Calculated properties

* Ba$_{2}$TiSnO$_{6}$ (No. 123), under uniaxial strain of +3% in the [100] direction: LDA calculated band gap 2.15 eV
* AuCu$_{2}$Sn (No. 38), (001)-plane biaxial strain: +1%, cell clamped out of plane: PBE calculated band gap 0.00 eV
* RhPtO$_{4}$ (No. 47), (001)-plane biaxial strain: -2.4%: PBE calculated band gap 0.00 eV
* molybdenum sulfoselenide (MoSeS) (No. 164), (0001)-plane biaxial strain: -0.8%: HSE06@PBE calculated band gap 1.25 eV; vs measured: MoSeS (P3m1): optical gap = 1.78 eV (film, 1 layer, 0 K, photoluminescence of the neutral exciton)
* ordered Al$_{1.5}$Ga$_{0.5}$O$_{3}$ (No. 146): PBE0@PBE calculated band gap 7.42 eV; vs measured: Al1.5Ga0.5O3 (alloy, R-3c): band gap = 7.88 eV (film, XPS energy-loss onset)
* MnNBr (No. 187), at 3 GPa: rVV10 (remark: not the ground state) calculated band gap 0.00 eV
* ZrSi$_{2}$O$_{6}$ (No. 21), (001)-plane biaxial strain: +2.4%: mBJ calculated band gap 6.34 eV
* KAs4O6I (P6/mmm), +0.5% biaxial strain in the (0001) plane: HSE06@PBE calculated band gap 3.29 eV
* MgCd2ZnSe4 (Pm): r2SCAN calculated band gap 1.51 eV
* ordered Zr$_{0.5}$Ti$_{0.5}$O$_{2}$ (No. 115): GW (G₀W₀@PBE) calculated band gap 3.88 eV; vs measured: Zr0.5Ti0.5O2 (alloy, Pbcn): band gap = 3.65 eV (diffuse reflectance at room temperature)
* titanium(II) bromide (TiBr$_{2}$), atomically thin sheet: HSE06 calculated band gap 0.80 eV
* h-boron nitride, (0001)-plane biaxial strain: -3%: GFN1-xTB (tight binding) calculated band gap 3.62 eV; vs measured: unstrained BN (hexagonal, P63/mmc): band gap = 5.97 eV (bulk)
* Mo$_{3}$SnSe$_{8}$ (No. 187), lattice parameters set to Mo$_{3}$SnS$_{8}$ values: r2SCAN+rVV10 calculated band gap 0.00 eV
* ordered CuGa$_{0.5}$Al$_{0.5}$O$_{2}$ (No. 164), (0001)-plane biaxial strain: -1.2%: SCAN calculated band gap 1.67 eV; vs measured: unstrained CuGa0.5Al0.5O2 (alloy, R-3m): band gap = 2.84 eV (optical absorption)
* NbV (Cmmm), +0.75% shear strain between [100] and [001]: LDA calculated band gap 0.00 eV
* cubic perovskite lead metastannate (No. 221): GW (G₀W₀@PBE) calculated band gap 2.64 eV; vs measured: PbSnO3 (Fd-3m): band gap = 2.8 eV (powder, UV-vis diffuse reflectance)
* niobium monophosphide (NbP) (No. 225): LAK calculated band gap 0.00 eV; vs measured: NbP (non-centrosymmetric tetragonal, I41md): band gap = 0 eV (metallic, no gap)
* HfW$_{2}$MoN$_{4}$ (No. 187), under uniaxial strain of +0.5% in the [0001] direction: PBEsol calculated band gap 0.00 eV
* BaCa$_{2}$Ti$_{3}$O$_{9}$ (No. 65): PBEsol calculated band gap 1.75 eV
* VBrCl (Cm), at 2 GPa: PBE0 calculated band gap 4.70 eV
* LiCuS2 (Pnnm), on the lattice of LiAgS2: PBEsol calculated band gap 0.33 eV
* HfTaSe$_{4}$ (No. 10), (100)-plane biaxial strain: +2.4%, cell clamped out of plane: PBE calculated band gap 0.00 eV
* ordered Cd$_{0.25}$Zn$_{0.75}$S$_{0.875}$Se$_{0.125}$ (No. 8): PBEsol+D3(BJ) calculated band gap 1.69 eV
* ordered Si$_{0.5}$Ge$_{0.5}$ (No. 51): WC calculated band gap 0.25 eV; vs measured: Si0.5Ge0.5 (alloy, amorphous): optical gap = 1.43 eV (film, hydrogenated a-Si,Ge:H, about 50 at.% Ge, magnetron sputtered, Tauc plot)